Computed values

- zircon-type YCrO4: SCAN unit-cell parameter a 7.106 Å, lattice constant c 6.228 Å; vs lab value: a = 7.112, c = 6.251 Å (diffraction)
- γ-CuBr in F-43m: PBEsol (remark: without LO-TO splitting) highest optical phonon frequency at Γ 144 cm⁻¹; vs lab value: highest zone-centre phonon = 138 cm⁻¹ (single crystal, 80 K, Raman)
- ferroelectric LiNbO3: r2SCANh unit-cell parameter a 5.124 Å, lattice constant c 13.841 Å; vs lab value: a = 5.15, c = 13.863 Å (ferroelectric, single crystal, 298 K)
- rock-salt CrN: vdW-DF-cx spin moment of chromium 1.96 μ_B; vs lab value: ordered moment = 2.4 μB (for Cr, in the orthorhombic phase below the Néel point, by neutron diffraction)
- CsLaP4O12 in No. 4, using the r²SCAN-relaxed structure: an optimally tuned hybrid with spin-orbit coupling calculated band gap 9.34 eV
- vacancy-ordered double perovskite Cs2SnI6: r2SCAN+rVV10 formation energy per atom -1.08 eV/atom
- B1 YbTe, at the r2SCAN+rVV10 geometry: r2SCAN+U, with Yb²⁺ and U = 5 eV calculated band gap 0.82 eV; vs lab value: band gap = 2.0 eV
- NaClO3 in P213: r2SCAN+D3 high-frequency relative permittivity 2.35; vs lab value: electronic permittivity = 2.26 (square of refractive index, labelled sodium D line)